crystal	symmetry	system	method	remark	energy of formation [eV/atom]	lab value
TiS2	P-3m1	2D form, 1-layer-thick film	optB88-vdW	-	-1.54	-
Ge2BiSbTe5	Cm	-	LAK	doubtful: it includes the strain energy of another functional's geometry	0.07	-
WO2Br2	Pmma	-	PBE	doubtful: it includes the strain energy of another functional's geometry	-1.57	WO2Br2 (phase not stated): formation enthalpy = -170.3 kcal/mol (298 K)
Bi2Sb2SeTe5	C2/m	-	PET-MAD-S 1.6+D3(BJ) (machine-learned potential)	-	-0.25	-
wurtzite CdS	-	-	r²SCAN	-	-0.83	formation enthalpy = -161.92 kJ/mol (298 K)
TaMo3Ge4Si4	I4mm	-	PBE	-	-0.27	-
Mg2H4MoWO10	P1	-	PBEsol	-	-1.99	-
TiSnSe2Te2	Pm	2D form, 1-layer-thick film	LDA	doubtful: it includes the strain energy of another functional's geometry	-0.47	-
In4Al2PAs5	Cm	-	SevenNet-l3i5 (machine-learned potential)	-	-0.32	-
ordered Zr0.25Hf0.75O2	Cmmm	-	PBEsol	-	-3.49	-
CsI3	Pnma	-	PET-OMAD-S (machine-learned potential)	-	-1.01	formation enthalpy = -361.9 kJ/mol (298.15 K, National Bureau of Standards evaluation of measurements)
ScHfCo2In	Cmmm	-	MACE-MPA-0 (machine-learned potential)	-	-0.34	-